At the PET-OMat-S (machine-learned potential) level, magnesium germanium nitride (P3m1, No. 156) (at 8 GPa) (remark: without LO-TO splitting) shows a highest phonon wavenumber at q = 0 (without LO–TO splitting) of 823 cm-1.

At the SevenNet-l3i5 (machine-learned potential) level, Cs$_{2}$TeBr$_{3}$I$_{3}$ (R3m, No. 160) (remark: without LO-TO splitting) shows a highest phonon wavenumber at q = 0 (without LO–TO splitting) of 168 cm-1.

At the EAM (force field) level, B2 nickel monoaluminide (Pm$\bar{3}$m, No. 221) (-0.8% uniaxial strain along [001]) (remark: without LO-TO splitting) shows a highest phonon wavenumber at q = 0 (without LO–TO splitting) of 324 cm-1.

At the PBEsol level, LiI (P63mc) (remark: without LO-TO splitting) shows a highest phonon wavenumber at q = 0 (without LO–TO splitting) of 307 cm-1. In experiments on LiI (Fm-3m), the highest zone-centre phonon is 144 cm⁻¹ (film, far-infrared transmission).